* MoSSe [#156], +3% equibiaxial strain in (0001): PBE+D3(BJ) lattice constant a 3.306 Å, lattice constant c 24.52 Å, density 5.925 g/cm³, mean distance to the nearest neighbour 2.475 Å, shortest distance from Se to its first shell of neighbours 2.532 Å, longest distance from Se to its first shell of neighbours 2.540 Å; vs observed: MoSSe (P3m1): a = 3.25 Å (film, 1 layer, 13 K, STM height profile)
* monoclinic Ga2S3 [#9]: rev-vdW-DF2 hole mass (harmonic mean over directions) 0.705 m_e
* TaMoSe4 [#187], +2.4% equibiaxial strain in (0001): rev-vdW-DF2 strain normal to the (0001) plane -0.949 %
* Ga3AlAs2Sb2 [#160], +0.75% equibiaxial strain in (0001): MACE-MPA-0 (machine-learned potential) volume 27.1 Å³/atom
* GeSi3O8 [#42]: GGA-PBE lattice constant a 5.390 Å, lattice constant b 12.91 Å, lattice constant c 13.16 Å, density 2.066 g/cm³, mean distance to the nearest neighbour 1.635 Å
* TaNiAl2 [I-4m2], +1% uniaxial strain along [110]: EAM (force field) (remark: doubtful: it relaxed to a cell whose proportions differ from the given one's by over 8%) energy relative to the unstrained cell 0.322 meV/atom, uniaxial stress, positive in tension 0.657 GPa
* TiNb3Ru8Al4 [R-3m], +2.4% biaxial strain in the (0001) plane: PET-OMat-S (machine-learned potential) volume 15.1 Å³/atom
* VWC [#156]: GGA-PBE theoretical band gap 0.00 eV
* Ga3AlN4 [#156]: PET-MAD-S 1.6 (machine-learned potential) lowest optical phonon at the zone centre (negative if imaginary) 110.0 cm⁻¹
* zinc-blende CuCl [#216], uniaxial strain ε = +1% along [001]: HSE theoretical band gap 2.44 eV; vs observed: unstrained CuCl (F-43m): band gap 3.31 eV
* FeBi2Se4, 2D form, under an in-plane biaxial strain of +6%: WC density of states within about 0.2 eV of the Fermi level 0.610 states/eV per atom, spin polarisation near the Fermi level -91.26 %, largest spin moment on one atom 3.321 μB
* Hf3CN2 [#164], uniaxial strain ε = +2% along [0001]: PET-OMat-S (machine-learned potential) energy relative to the unstrained cell 5.021 meV/atom, uniaxial stress, positive in tension 6.744 GPa
* Ta3V3GaGe [#146], +1.5% equibiaxial strain in (10-10): GGA-PBEsol density of states within about 0.2 eV of the Fermi level 1.461 states/eV per atom, energy relative to the unstrained cell 2.333 meV/atom, mean in-plane stress, positive in tension 2.021 GPa
* GeRuSe4 [#65], at p = 1 GPa: GGA-PBE density of states within about 0.2 eV of the Fermi level 0.812 states/eV per atom
* Co4HfZrSi4 [#12]: r²SCAN density of states within about 0.2 eV of the Fermi level 0.439 states/eV per atom
* AlTaSe2Te2, 2D form, -1.5% uniaxial strain along the shortest lattice vector: GGA-PBE density of states within about 0.2 eV of the Fermi level 0.229 states/eV per atom, uniaxial stress, positive in tension -0.643 N/m
* Ta2O5 [#8], strained +1.5% in shear between [100] and [010]: HSE theoretical smallest direct gap 4.656 eV; vs observed: unstrained Ta2O5 (Amm2): band gap 4.0 eV (powder, diffuse reflectance)
* cubic SrF2 [Fm-3m]: GGA-PBE lowest optical phonon at the zone centre (negative if imaginary) 195.3 cm⁻¹, mean electronic relative permittivity 2.215; vs observed: electronic permittivity 2.07 (fluorite)
* LuY2O4Cl [#123]: SevenNet-0 (machine-learned potential) lowest optical phonon at the zone centre (negative if imaginary) -66.18 cm⁻¹
* W2CoNi [Pmmm]: PW91 density of states within about 0.2 eV of the Fermi level 0.734 states/eV per atom, mean Fermi velocity 3.760 10⁵ m/s
* Sr2RuSnO6 [#87], uniaxial strain ε = -1.2% along [100]: GGA-PBE (remark: not the ground state) net magnetic moment 0.20 μB/atom
* GaAlPBi [#25]: LDA shear modulus (Hill average) 31.11 GPa, Young's modulus (Hill average) 79.69 GPa, Poisson's ratio (Hill average) 0.281, longitudinal speed of sound in a polycrystal 4.292 km/s, transverse speed of sound in a polycrystal 2.369 km/s, elastic Debye temperature 268.0 K
* cubic perovskite BiAlO3 [#221], at p = 6 GPa: PBEsol+D3 theoretical smallest direct gap 1.785 eV
* Ti2CSi [#59], with the lattice vectors of Zr2CSi: GGA-PBE density of states within about 0.2 eV of the Fermi level 0.519 states/eV per atom
* NbSSe [P-3m1]: LDA density of states within about 0.2 eV of the Fermi level 0.877 states/eV per atom
* TaPtS2Se2 [#164]: PBE+D3(BJ) lattice constant a 3.511 Å, lattice constant c 11.05 Å, density 8.421 g/cm³, mean distance to the nearest neighbour 2.493 Å, shortest distance from Pt to its first shell of neighbours 2.380 Å, longest distance from Pt to its first shell of neighbours 2.380 Å
* Zn2STe [#115], -1% equibiaxial strain in (001): GGA-PBE strain normal to the (001) plane 1.126 %
* InGa2AlSb4 [#8], at p = 4.5 GPa: LDA volume 27.6 Å³/atom
* cubic SrHfO3 [Pm-3m], at 8 GPa: PET-MAD-S 1.6 (machine-learned potential) lowest optical phonon at the zone centre (negative if imaginary) 46.92 cm⁻¹
* NbW3S2Se6 [#156], +3.6% equibiaxial strain in (0001): r2SCAN+D3(BJ) volume 21.4 Å³/atom
* CuAu2AgSn4 [#10]: SevenNet-l3i5 (machine-learned potential) bulk modulus 67 GPa
* HgZn3S4 [#156]: PBE0@PBE theoretical band gap 2.59 eV